## tetragonal Ti₄Nb₃Al₉ intermetallic [P4/mmm, no. 123], -1% equibiaxial strain in (001)
DFT-PBEsol results
density of states within about 0.4 eV of the Fermi level: 0.629 states/eV per atom
mean in-plane stress, positive in tension: -2.332 GPa

## cubic boron nitride, -2% equibiaxial strain in (001)
GFN1-xTB (tight binding) results
volume: 5.7 Å³ per atom
experiment: unstrained BN (F-43m): volume 5.91 Å³/atom (diffraction)

## hexagonal La₄P₂S₃ [P6̄m2, no. 187]
MACE-MPA-0 (machine-learned potential) results
remark: without LO-TO splitting
highest zone-center phonon: 328 cm⁻¹

## α-calcium metal, at 2 GPa
DFT (LDA) results
density of states within about 0.2 eV of the Fermi level: 1.196 states/eV per atom

## hexagonal ruthenium silicide Ru₂Si [P6₃/mmc, no. 194], at 6 GPa
DFT-r2SCAN results
theoretical band gap: 0.00 eV

## ZrSe2 [P42/nmc]
PET-OMAD-S+D3(BJ) (machine-learned potential) results
volume: 22.5 Å³ per atom

## sphalerite-type cadmium(II) selenide
DFT-r2SCAN results
volume: 28.9 Å³ per atom
experiment: CdSe (P63mc): volume 28.05 Å³/atom (diffraction)

## tetragonal scandium copper titanium oxide ScCuTi₂O₆ [I4̄2m, no. 121]
MACE-MPA-0 (machine-learned potential) results
volume: 10.8 Å³ per atom

## trigonal hafnium niobium nitride HfNbN₂ [P3̄m1, no. 164], cell parameters taken from HfZrN₂
DFT-r2SCAN results
remark: doubtful
density of states within about 0.2 eV of the Fermi level: 0.164 states/eV per atom

## tetragonal ordered Sc₀.₈Ga₀.₂N [I4/mmm, no. 139], cell parameters taken from Sc₄InN₅
DFT-PBE results
lowest optical phonon at the zone centre (negative if imaginary): -122.4 cm⁻¹

## Sr2MgOsO6 [Fm-3m]
MACE-MPA-0 (machine-learned potential) results
remark: without LO-TO splitting
highest zone-center phonon: 774 cm⁻¹

## orthorhombic Pb₂SbNbO₆ [Amm2, no. 38]
DFT-PBE results
volume: 19.0 Å³ per atom

## Ag3Ni2In [P-6m2]
DFT-r2SCAN results
density of states within about 0.2 eV of the Fermi level: 0.580 states/eV per atom

## L12 Ni3Fe [Pm-3m]
revTPSS results
density of states within about 0.2 eV of the Fermi level: 0.693 states/eV per atom
mean Fermi velocity: 3.218 10⁵ m/s
spin polarisation near the Fermi level: -57.35 %
largest spin moment on one atom: 2.899 μB
experiment: ordered moment 2.97 μB (Cu3Au type, for Fe, ordered, neutron diffraction)

## InGaO3 [R-3], +3.6% biaxial strain in the (0001) plane, other dimensions held
DFT-PBE results
mean in-plane stress, positive in tension: 13.22 GPa

## hexagonal elemental antimony [P6₃/mmc, no. 194]
DFT-r2SCAN results
volume: 27.1 Å³ per atom
experiment: volume 25.11 Å³/atom (diffraction)

## tetragonal zirconium titanium niobium nitride ZrTi₃NbN₅ [I4mm, no. 107]
PET-OMat-S (machine-learned potential) results
shear modulus (Hill average): 136.3 GPa
Young's modulus (Hill average): 349.3 GPa
elastic constant C11: 445.6 GPa
elastic constant C12: 208.3 GPa
elastic constant C13: 156.2 GPa
elastic constant C33: 470.7 GPa

## tetragonal silver zinc oxide Ag₂ZnO₄ [I4₁/amd, no. 141]
MACE-MPA-0 (machine-learned potential) results
lowest optical phonon at the zone centre (negative if imaginary): 64.36 cm⁻¹

## monoclinic ordered Sn₀.₅Si₀.₅O₂ [Pc, no. 7]
DFT-PBEsol results
remark: without LO-TO splitting
highest zone-center phonon: 1048 cm⁻¹

## LuGaAl2O6 [R3], +2.4% biaxial strain in the (10-10) plane
DFT-PBE results
theoretical band gap: 3.38 eV

## orthorhombic VNBr [Cmmm, no. 65], at 6 GPa
DFT-r2SCAN results
volume: 14.5 Å³ per atom

## monoclinic cadmium manganese selenide CdMnSe₂ [Pm, no. 6], +3% equibiaxial strain in (100)
DFT (LDA) results
electron effective mass: 0.13 electron masses

## orthorhombic barium titanium tin oxide Ba₃Ti₂SnO₉ [Cmmm, no. 65], +2.4% strain along [100], no Poisson relaxation
r2SCAN+D3(BJ)-ATM results
remark: doubtful
hole mass (harmonic mean over directions): 1.267 m_e

## TiTaRu2 [P4/mmm]
PET-OMat-S (machine-learned potential) results
formation energy: -0.53 eV per atom

## tetragonal Ni₉GaAl₂ intermetallic [P4/mmm, no. 123]
SevenNet-l3i5 (machine-learned potential) results
lowest optical phonon at the zone centre (negative if imaginary): 98.98 cm⁻¹

## ordered GeS₀.₅Se₀.₅, nanosheet, under an in-plane biaxial strain of +0.5%
DFT-PBEsol results
remark: without LO-TO splitting
highest zone-center phonon: 313 cm⁻¹

## cubic SrVO₃ [Pm3̄m, no. 221], ISPIN = 1
RPBE results
density of states within about 0.4 eV of the Fermi level: 0.344 states/eV per atom

## monoclinic ordered CsSn₂Cl₂.₅Br₂.₅ [Cm, no. 8], uniaxial strain ∥ [100]: +2.4%
HSE06@PBE results
theoretical band gap: 3.88 eV

## elemental silver
optB88-vdW results
remark: doubtful
energy relative to the R-3m structure: 2.06 meV/atom

## HfZr4NbN6 [Cm], +3% biaxial strain in the (001) plane
PET-MAD-S 1.6 (machine-learned potential) results
energy relative to the unstrained cell: 29.09 meV/atom
mean in-plane stress, positive in tension: 12.49 GPa

## tetragonal ordered AlP₀.₅As₀.₅ [P4̄m2, no. 115], cell parameters taken from Ga₂PAs
DFT-PBEsol results
mean distance to the nearest neighbour: 2.395 Å
mean distance from the Al site to its 4 nearest neighbours: 2.402 Å

## trigonal ordered Mg₀.₅Cd₀.₂₅Zn₀.₂₅O [P3m1, no. 156], +2% equibiaxial strain in (112̄0)
DFT-PBEsol results
remark: without LO-TO splitting
highest zone-center phonon: 601 cm⁻¹